cubic YGaF6 (Fm-3m), biaxially strained by -2% in the (001) plane
functional: DD-r2SCANH
calculated smallest direct gap: 13.24 eV

monoclinic InAl3P2Sb2 (Cm), sheared by +0.75% between the [010] and [001] axes
functional: SevenNet-0 (machine-learned potential)
energy relative to the unstrained cell: 0.080 meV/atom
shear stress: 0.130 GPa

trigonal BaSrSeSO8 (P3m1), biaxially strained by +1% in the (10-10) plane
functional: HSE06
calculated smallest direct gap: 6.166 eV

orthorhombic CrCu5 (Cmmm)
functional: AM05
remark: not the ground state
density of states within about 0.2 eV of the Fermi level: 0.495 states/eV per atom
spin polarisation near the Fermi level: 3.60 %
largest spin moment on one atom: 3.162 μB

tetragonal ordered In0.8Al0.2P (I-4m2)
functional: r²SCAN
transverse speed of sound in a polycrystal: 2.940 km/s
elastic Debye temperature: 335.4 K

In2NAs (R3m), on the lattice of In2NP
functional: r²SCAN
mean distance to the nearest neighbour: 2.263 Å
mean distance from the As site to its 4 nearest neighbours: 2.521 Å

orthorhombic TiWAl (Cmcm)
functional: r²SCAN
volume: 15.6 Å³/atom

monoclinic RbI2 (C2/m), at the lattice parameters of CsI2
functional: PBEsol
mean distance to the nearest neighbour: 3.252 Å
mean distance from the Rb site to its 9 nearest neighbours: 3.957 Å

tetragonal CaGa2SiN4 (I-42m)
functional: r2SCAN-L
mean electron mass: 0.23 m_e

tetragonal CuAgCoBr4 (I-4), +1.5% [110] uniaxial strain
functional: CHGNet 0.3.0 (machine-learned potential)
lowest optical phonon at the zone centre (negative if imaginary): 24.29 cm⁻¹

rhombohedral aluminum carbide
functional: PBEsol0
remark: without LO-TO splitting
top optical phonon: 901 cm-1
experimental value: highest zone-centre phonon = 864.4 cm⁻¹ (powder, Raman)

tetragonal Rb2MgGeTe4 (I-42m), biaxially strained by +0.8% in the (100) plane
functional: r²SCAN
energy relative to the unstrained cell: 0.601 meV/atom
mean in-plane stress, positive in tension: 0.332 GPa

Al2Sn2Se3S (Fmm2)
functional: OFR2
density of states within about 0.4 eV of the Fermi level: 0.272 states/eV per atom

Nb3Mo5 (P-4m2)
functional: r²SCAN
phonon-limited resistivity at 300 K: 5.3 μΩ cm

tetragonal BaIr2BAs (I4mm)
functional: optB86b-vdW
density of states within about 0.2 eV of the Fermi level: 0.286 states/eV per atom

ZrMo2O8 (C2/c), -2% uniaxial strain along [100]
functional: PBEsol
lowest optical phonon at the zone centre (negative if imaginary): 67.44 cm⁻¹
mean electronic relative permittivity: 4.905
long-wavelength refractive index (mean over directions): 2.215

tetragonal FeCu4S4 (I-42m)
functional: r²SCAN
net moment: 0.44 μB/atom

Hg2STe (I-42d)
functional: PBEsol
bulk modulus: 50 GPa

tetragonal ZnGa2SiAs4 (I-42m)
functional: PET-OMAD-S (machine-learned potential)
remark: without LO-TO splitting
top optical phonon: 376 cm-1

1T-tin disulfide, +0.8% [11-20] uniaxial strain
functional: PET-OMAD-S+D3(BJ) (machine-learned potential)
volume: 21.1 Å³/atom

rhombohedral Sr2TlInCl6 (R3)
functional: r²SCAN
remark: doubtful
hole mass (harmonic mean over directions): 4.926 m_e

tetragonal Nb2MoZn (P4/mmm), -1.5% [110] uniaxial strain
functional: r²SCAN
density of states within about 0.2 eV of the Fermi level: 0.441 states/eV per atom
energy relative to the unstrained cell: 2.463 meV/atom
uniaxial stress, positive in tension: -3.240 GPa

tetragonal AgCd2InO4 (I-42m), at the lattice parameters of AgZn2InO4
functional: r2SCAN+D4
calculated band gap: 0.00 eV

monoclinic ZnGePAs (Cc)
functional: WC
remark: doubtful
mean electron mass: 0.06 m_e